Computed values

r²SCAN predicts that LaMgAlSiN4 [No. 82] has a magnetic moment of 0.0 Bohr magnetons per atom.

r2SCAN+rVV10 gives In2SiTe(211) [No. 122] a specific surface energy of 0.7 J/m2.

r²SCAN gives Ag2BiCuAl4O12 [No. 47] a heat of formation of -1.9 eV per atom.

GGA-PBEsol gives Nb4N5 [No. 87] a heat of formation of -1.2 eV per atom.

r²SCAN predicts that V5MnBeSi [Pmm2] has a mean formation energy of a set of vacancies of 2.07 eV.

r²SCAN gives Ta6CN2 [No. 162] a bulk elastic modulus of 296 GPa.

r²SCAN predicts that orthorhombic perovskite CaTiO3(012) has a specific surface energy of 1.3 J/m2.

HSE gives Bi2ZrO5 [No. 62] a heat of formation of -2.0 eV per atom.

r²SCAN predicts that the (10-12) surface of ThCoAlH2 [P63/mmc] has a work function of 3.5 eV.

r2SCAN+rVV10 predicts that TlIn3Se4 [I422] has a magnetic moment of 0.0 Bohr magnetons per atom.

r²SCAN predicts that Sc2Si2O7 [No. 2] has a magnetic moment of 0.0 Bohr magnetons per atom.

HSE predicts that HfTa2O3(PO4)2F2 [No. 4] has a calculated direct gap E_g^dir of 4.43 eV and a bandgap calculated with spin–orbit coupling (SOC) of 4.36 eV.

HSE predicts that Ca2Mg7NiTe9 [No. 160] has a calculated direct gap E_g^dir of 1.25 eV.

r2SCAN+rVV10 gives CaHg3Cd3O6(OH)Cl(001) [No. 12] (remark: the crystal distorts in a learned potential) a semilocal EA of 6.75 eV and a VBM depth below vacuum (semi-local functional) of 7.95 eV.

r²SCAN predicts that GaAlB2O5 [No. 1] (no spin) has an average volume per atom of 12 Å3/atom.

r2SCAN+D4 predicts that Sb2Te3 [No. 51] has an energy above the lowest-energy combination of other phases of 34 meV per atom and a N(E_F) of 0.17 per eV per atom.

HSE gives WTeSe [No. 58] a calculated E_gap of 1.5 eV.

r2SCAN+rVV10 predicts that K3TaTe4 [Pmn21] has a heat of formation of -0.9 eV per atom.

the study of a defect (r2SCAN+rVV10, along one configuration coordinate) predicts that a P atom occupying a S lattice site (PS) in Si2H2S3 [No. 62] has a RT width of the acceptor PL band of 0.43 eV and a Huang-Rhys factor of the defect of 6.4.

r²SCAN predicts that Er4RuOs [No. 15] (remark: 4f moments left out) has a magnetic moment of 0.0 Bohr magnetons per atom.

r²SCAN gives Mn2Al2Ge [P4/nmm] an average volume per atom of 15 Å3/atom.

r²SCAN gives a neutral vacant O site (VO) in Ag3HgRu4O12 [No. 12] a ΔM_tot per vacancy of 0.05 Bohr magnetons.

r²SCAN predicts that ReCoB [Pnma] has an average volume per atom of 10 Å3/atom. In experiments on it, the volume is 9.94 Å³/atom (diffraction).

HSE predicts that SrLaAlVO6 [I-4] has a calculated direct gap E_g^dir of 2.55 eV, a density of 5.99 g cm⁻³ and an energy above the lowest-energy combination of other phases of 34 meV per atom.